First-principles data

Crystal  Symmetry  System  Functional  Remark  Result  experiment
FeCo2CSn  P4/mmm  -  revPBE  -  density of states within about 0.2 eV of the Fermi level 0.658 states/eV per atom; spin polarisation near the Fermi level -3.98 %; largest spin moment on one atom 1.499 μB  -
Ca3BaS  Pm-3m  -  AM05  -  density of states within about 0.2 eV of the Fermi level 1.179 states/eV per atom  -
FeCoO4  -  two-dimensional structure  PBE+U  -  density of states within about 0.2 eV of the Fermi level 0.394 states/eV per atom; spin polarisation near the Fermi level 66.53 %; largest spin moment on one atom 3.685 μB  -
Pd2CoNiO4  P2/m  -4.5% [001] uniaxial strain  GGA-PBEsol  -  density of states within about 0.2 eV of the Fermi level 0.512 states/eV per atom; spin polarisation near the Fermi level 55.01 %; largest spin moment on one atom 0.635 μB; uniaxial stress, positive in tension -13.97 GPa  -
V3Sb2Se3  P-62m  constrained to the V3As2Se3 lattice  GGA-PBE  -  density of states within about 0.2 eV of the Fermi level 0.713 states/eV per atom; spin polarisation near the Fermi level 35.07 %; largest spin moment on one atom 1.060 μB  -
SrMnCoAs2  I-4m2  (001)-plane biaxial strain: +1.6%, cell clamped out of plane  LDA  -  density of states within about 0.2 eV of the Fermi level 0.777 states/eV per atom; spin polarisation near the Fermi level -35.01 %; largest spin moment on one atom 1.342 μB  -
β-FeB  Pnma  spins alternating (010) planes  GGA-PBE  -  density of states within about 0.2 eV of the Fermi level 0.837 states/eV per atom; largest spin moment on one atom 1.107 μB; energy relative to the ferromagnetic start 56.00 meV per Fe atom  FeB (Pnma): ordered moment 1.1 μB (for Fe, 4 K, magnetisation)
BaSrZr2Se6  P-6m2  constrained to the BaSrZr2S6 lattice  GGA-PBEsol  -  density of states within about 0.2 eV of the Fermi level 0.276 states/eV per atom  -
ScTi6Ta  P-6m2  -  GGA-PBEsol  -  density of states within about 0.2 eV of the Fermi level 1.093 states/eV per atom  -
Na6ZnSn2  C2/m  -  GGA-PBEsol  -  density of states within about 0.2 eV of the Fermi level 0.115 states/eV per atom  -
Li3Ag3PAs  P3m1  at 20 GPa  GGA-PBE  -  density of states within about 0.2 eV of the Fermi level 0.083 states/eV per atom  -
Ru2NiCu  Cm  -  GGA-PBE  -  density of states within about 0.2 eV of the Fermi level 1.079 states/eV per atom; mean Fermi velocity 2.541 10⁵ m/s  -
V2PtNiSi2  R3m  -  GGA-PBEsol  -  density of states within about 0.2 eV of the Fermi level 0.928 states/eV per atom; spin polarisation near the Fermi level 87.69 %; largest spin moment on one atom 1.180 μB  -
PtPd  Pm-3m  -  r²SCAN  -  density of states within about 0.2 eV of the Fermi level 1.082 states/eV per atom; mean Fermi velocity 5.375 10⁵ m/s  -
PtWSe4  P2/m  on the lattice of PtWS4  GGA-PBE  -  density of states within about 0.2 eV of the Fermi level 0.608 states/eV per atom  -
AuAlSSe  R3m  -  GGA-PBEsol  -  density of states within about 0.2 eV of the Fermi level 0.200 states/eV per atom; mean Fermi velocity 4.379 10⁵ m/s  -
Re2AgAl  P4/mmm  -  GGA-PBE  -  density of states within about 0.2 eV of the Fermi level 0.941 states/eV per atom; mean Fermi velocity 4.063 10⁵ m/s  -
CoNiGeSi  Pmn2_1  -  GGA-PBEsol  -  density of states within about 0.2 eV of the Fermi level 0.393 states/eV per atom  -
rocksalt VC  Fm-3m  -  AM05  -  density of states within about 0.2 eV of the Fermi level 0.536 states/eV per atom; mean Fermi velocity 4.893 10⁵ m/s; shear modulus (Hill average) 228.3 GPa; Young's modulus (Hill average) 555.0 GPa; elastic constant C11 702.1 GPa; elastic constant C12 136.7 GPa  shear modulus 159 GPa, Young's modulus 434 GPa (297 K)
WTiO4  Cmmm  -0.75% biaxial strain parallel to (001)  GGA-PBE  -  density of states within about 0.2 eV of the Fermi level 0.634 states/eV per atom; energy relative to the unstrained cell 1.648 meV/atom; mean in-plane stress, positive in tension -3.027 GPa  -
Ge2Sb2Te  -  sheet  PW91  doubtful  density of states within about 0.2 eV of the Fermi level 0.499 states/eV per atom  -
Bi2Se  I4_1/amd  uniaxial ε_[001] = +1.5%, ε_⊥ = 0  GGA-PBEsol  doubtful  density of states within about 0.2 eV of the Fermi level 0.430 states/eV per atom  -
L10 NiFe  -  +0.75% [001] uniaxial strain  GGA-PBEsol  -  density of states within about 0.2 eV of the Fermi level 0.642 states/eV per atom; mean Fermi velocity 4.624 10⁵ m/s; spin polarisation near the Fermi level -42.84 %; largest spin moment on one atom 2.678 μB  unstrained Fe0.5Ni0.5 (alloy, Fm-3m): ordered moment 2.6 μB (for Fe, neutron diffraction and magnetometry)
Pd4SiGe3  Pm  on the lattice of Ni4SiGe3  GGA-PBE  -  density of states within about 0.2 eV of the Fermi level 0.196 states/eV per atom  -
Au2Cu2In3Sn  Pmm2  -  GGA-PBEsol  -  density of states within about 0.2 eV of the Fermi level 0.333 states/eV per atom  -
Nb6CoCu  Pm-3  -1.6% uniaxial strain along [001]  r²SCAN  -  density of states within about 0.2 eV of the Fermi level 0.864 states/eV per atom; energy relative to the unstrained cell 4.473 meV/atom; uniaxial stress, positive in tension -5.430 GPa  -
Zr2TiSe6  P-3m1  -  r²SCAN  -  density of states within about 0.2 eV of the Fermi level 0.371 states/eV per atom  -
LaLi2In  Fm-3m  at 1 GPa  AM05  -  density of states within about 0.2 eV of the Fermi level 0.271 states/eV per atom; mean Fermi velocity 3.713 10⁵ m/s  -
Pb2Si3C3Sn2  P3m1  -  r²SCAN  -  density of states within about 0.2 eV of the Fermi level 0.340 states/eV per atom  -
Cu6SnSb  Pmm2  -1.5% [001] uniaxial strain  GGA-PBE  -  density of states within about 0.2 eV of the Fermi level 0.225 states/eV per atom; uniaxial stress, positive in tension -1.131 GPa  -
MnFe4Co3  Pm  -  r²SCAN  -  density of states within about 0.2 eV of the Fermi level 0.396 states/eV per atom; spin polarisation near the Fermi level -26.68 %; largest spin moment on one atom 3.073 μB  -
ScNbSn4  F222  +1% biaxial strain in the (010) plane  revPBE  -  density of states within about 0.2 eV of the Fermi level 0.487 states/eV per atom; energy relative to the unstrained cell 3.274 meV/atom; mean in-plane stress, positive in tension 2.075 GPa  -